[PBE] orthorhombic LaMnAl4 (space group Pmma, No. 51): lattice constant a = 7.801 Å, cell parameter along the b axis = 4.111 Å, length of lattice vector c = 7.060 Å
[PBE] orthorhombic TiO2 (space group C222_1, No. 20): lattice constant a = 5.938 Å, cell parameter along the b axis = 10.29 Å, length of lattice vector c = 9.683 Å, ρ_calc = 1.794 g/cm3, mean nearest-neighbour (NN) spacing = 1.817 Å [experiment: TiO2 (rutile, P42/mnm): density 4.24 g/cm³]
[PBEsol] orthorhombic Al4PAs3 (space group Amm2, No. 38): lattice constant a = 3.978 Å, cell parameter along the b axis = 7.952 Å, length of lattice vector c = 11.24 Å, ρ_calc = 3.398 g/cm3, mean nearest-neighbour (NN) spacing = 2.416 Å
[PBEsol] rhombohedral Al3Ga3WO12 (space group R3, No. 146), pressurized to 6 GPa: lattice constant a = 8.672 Å, length of lattice vector c = 8.116 Å, ρ_calc = 6.276 g/cm3, mean nearest-neighbour (NN) spacing = 1.875 Å, minimum distance from Al to its nearest neighbors = 1.835 Å, d_max from Al to its first coordination shell = 2.011 Å
[PBE] PtNiAlAs (space group Pmn21): lattice constant a = 3.703 Å, cell parameter along the b axis = 5.554 Å, length of lattice vector c = 5.914 Å, ρ_calc = 9.713 g/cm3, mean nearest-neighbour (NN) spacing = 2.464 Å, minimum distance from As to its nearest neighbors = 2.441 Å
[PBEsol] trigonal RuCo (space group P3m1, No. 156), (0001) plane strained biaxially by -2%: lattice constant a = 2.562 Å, length of lattice vector c = 16.34 Å, ρ_calc = 11.44 g/cm3, mean nearest-neighbour (NN) spacing = 2.497 Å, minimum distance from Co to its nearest neighbors = 2.424 Å, d_max from Co to its first coordination shell = 2.562 Å
[PBE+U] tetragonal V2SbO6 (space group P4_2nm, No. 102): lattice constant a = 4.625 Å, length of lattice vector c = 9.337 Å
[PBEsol] tetragonal HfZrSe4 (space group I-4m2, No. 119), pressurized to 4.5 GPa: lattice constant a = 5.203 Å, length of lattice vector c = 10.19 Å, ρ_calc = 7.048 g/cm3, mean nearest-neighbour (NN) spacing = 2.603 Å, minimum distance from Hf to its nearest neighbors = 2.603 Å, d_max from Hf to its first coordination shell = 2.603 Å
[PBE] C54-TiSi2, -1.5% [100] uniaxial strain: lattice constant a = 4.737 Å, cell parameter along the b axis = 8.272 Å, length of lattice vector c = 8.611 Å, ρ_calc = 4.096 g/cm3, mean nearest-neighbour (NN) spacing = 2.543 Å, minimum distance from Ti to its nearest neighbors = 2.561 Å [experiment: TiSi2 (Fddd): a = 4.8, b = 8.268, c = 8.552 Å (diffraction, on the paper's own axes); unstrained TiSi2 (orthorhombic, Fddd): density 4.15 g/cm³ (theoretical density)]
[PBE] rhombohedral LiOsO3 (space group R-3c, No. 167), (0001) plane strained biaxially by -1.5%: lattice constant a = 5.070 Å, length of lattice vector c = 13.46 Å, ρ_calc = 8.153 g/cm3, mean nearest-neighbour (NN) spacing = 1.897 Å, minimum distance from O to its nearest neighbors = 1.882 Å, d_max from O to its first coordination shell = 1.956 Å [experiment: unstrained LiOsO3 (R-3c): a = 5.064, c = 13.211 Å (300 K, neutron powder diffraction)]
[PBEsol] monoclinic CaZrCd4Sb4 (space group P2/m, No. 10), (001) plane strained biaxially by -0.5%: lattice constant a = 6.964 Å, cell parameter along the b axis = 5.032 Å, length of lattice vector c = 7.495 Å, ρ_calc = 6.755 g/cm3, mean nearest-neighbour (NN) spacing = 2.918 Å, minimum distance from Cd to its nearest neighbors = 2.871 Å
[PBE] orthorhombic SrHgPBr (space group Pmm2, No. 25), -1% [001] uniaxial strain: lattice constant a = 4.548 Å, cell parameter along the b axis = 6.101 Å, length of lattice vector c = 4.560 Å, ρ_calc = 5.238 g/cm3, mean nearest-neighbour (NN) spacing = 2.799 Å, minimum distance from Sr to its nearest neighbors = 3.083 Å
[PBE] IrCo3Si4 (space group R3), -3% biaxial strain in the (0001) plane: lattice constant a = 6.212 Å, length of lattice vector c = 8.073 Å, ρ_calc = 8.890 g/cm3, mean nearest-neighbour (NN) spacing = 2.322 Å, minimum distance from Si to its nearest neighbors = 2.311 Å, d_max from Si to its first coordination shell = 2.898 Å
[PBE] Hf2ZrCN2 (space group C2), Imm2 order: lattice constant a = 5.622 Å, cell parameter along the b axis = 9.765 Å, length of lattice vector c = 5.621 Å, ρ_calc = 11.14 g/cm3, mean nearest-neighbour (NN) spacing = 2.273 Å
[PBE] eta-AuSn4 (space group Ccce, No. 68), (010) plane strained biaxially by -0.8%: lattice constant a = 6.617 Å, cell parameter along the b axis = 12.05 Å, length of lattice vector c = 6.500 Å, ρ_calc = 8.606 g/cm3, mean nearest-neighbour (NN) spacing = 2.898 Å, minimum distance from Sn to its nearest neighbors = 2.898 Å [experiment: AuSn4 (Ccce): a = 6.547, b = 11.757, c = 6.496 Å (X-ray diffraction, on the paper's own axes); unstrained AuSn4 (η, PtSn4 type, Aea2): density 9.2 g/cm³]
[r2SCAN] monoclinic Sn3Ge4SeTe6 (space group Cm, No. 8), (001) plane strained biaxially by -2%: lattice constant a = 7.695 Å, cell parameter along the b axis = 4.194 Å, length of lattice vector c = 25.39 Å, ρ_calc = 6.112 g/cm3, mean nearest-neighbour (NN) spacing = 2.842 Å, minimum distance from Se to its nearest neighbors = 2.663 Å
[PBE+D3(BJ)] monoclinic Zr2Sn3Se10 (space group C2/m, No. 12), (100) plane strained biaxially by +3%: lattice constant a = 13.42 Å, cell parameter along the b axis = 3.903 Å, length of lattice vector c = 14.95 Å, ρ_calc = 5.657 g/cm3, mean nearest-neighbour (NN) spacing = 2.725 Å, minimum distance from Se to its nearest neighbors = 2.701 Å
[PBEsol] pseudobrookite Fe2TiO5, (100) plane strained biaxially by -1.5%: lattice constant a = 3.771 Å, cell parameter along the b axis = 9.719 Å, length of lattice vector c = 9.679 Å, ρ_calc = 4.486 g/cm3, mean nearest-neighbour (NN) spacing = 1.909 Å, minimum distance from Ti to its nearest neighbors = 1.865 Å [experiment: Fe2TiO5 (Cmcm): a = 3.73, b = 9.796, c = 9.98 Å (diffraction, on the paper's own axes); unstrained Fe2TiO5 (pseudobrookite, Cmcm): density 4.4 g/cm³]
[rev-vdW-DF2] α-SnS: lattice constant a = 11.31 Å, cell parameter along the b axis = 4.024 Å, length of lattice vector c = 4.317 Å, ρ_calc = 5.095 g/cm3, mean nearest-neighbour (NN) spacing = 2.651 Å, minimum distance from Sn to its nearest neighbors = 2.651 Å [experiment: a = 4.329 Å (orthorhombic, a, setting, XRD, on the paper's own axes), density 5.22 g/cm³ (herzenbergite)]
[PBEsol] In2Ga3N5 (space group R3m), -1% biaxial strain in the (0001) plane: lattice constant a = 3.280 Å, length of lattice vector c = 41.19 Å, ρ_calc = 6.606 g/cm3, mean nearest-neighbour (NN) spacing = 1.986 Å, minimum distance from In to its nearest neighbors = 2.088 Å, d_max from In to its first coordination shell = 2.165 Å
[LDA] rhombohedral MgZn4S4Se (space group R3m, No. 160), +1.5% [1-100] uniaxial strain: lattice constant a = 3.862 Å, length of lattice vector c = 46.94 Å, ρ_calc = 4.094 g/cm3, mean nearest-neighbour (NN) spacing = 2.322 Å, minimum distance from Zn to its nearest neighbors = 2.297 Å, d_max from Zn to its first coordination shell = 2.412 Å
[PBE+D3(BJ)] MgSn2Zn3O6 (space group Pmm2), at 6 GPa: lattice constant a = 3.035 Å, cell parameter along the b axis = 15.15 Å, length of lattice vector c = 3.087 Å, ρ_calc = 6.480 g/cm3, mean nearest-neighbour (NN) spacing = 2.109 Å, mean Mg-site bond distance (CN = 4) = 2.164 Å
[PBEsol] monoclinic CdZnMo2O8 (space group P2, No. 3), (100) plane strained biaxially by -0.8%: lattice constant a = 4.873 Å, cell parameter along the b axis = 5.794 Å, length of lattice vector c = 4.899 Å, ρ_calc = 5.975 g/cm3, mean nearest-neighbour (NN) spacing = 1.866 Å, minimum distance from Zn to its nearest neighbors = 2.007 Å
[rev-vdW-DF2] monoclinic Pt3S2Se4 (space group C2/m, No. 12), -1.6% [010] uniaxial strain: lattice constant a = 12.19 Å, cell parameter along the b axis = 3.649 Å, length of lattice vector c = 8.191 Å, ρ_calc = 8.851 g/cm3, mean nearest-neighbour (NN) spacing = 2.460 Å, minimum distance from S to its nearest neighbors = 2.409 Å